Computed values

BLYP gives CrB-type NiPr an average volume per atom of 24 A^3/atom. Experiment gives NiPr (Cmcm) a volume of 22.06 Å³/atom (diffraction).
PBE0 gives inverse spinel Fe2NiO4 in Imma an average volume per atom of 10 A^3/atom.
BEEF-vdW gives cubic Ag3PO4 an average volume per atom of 15 A^3/atom. In the lab, Ag3PO4 (P-43n) shows a volume of 13.68 Å³/atom (diffraction).
optB88-vdW gives B1 LiCl an average volume per atom of 17 A^3/atom. Experiment gives it a volume of 17.00 Å³/atom (diffraction).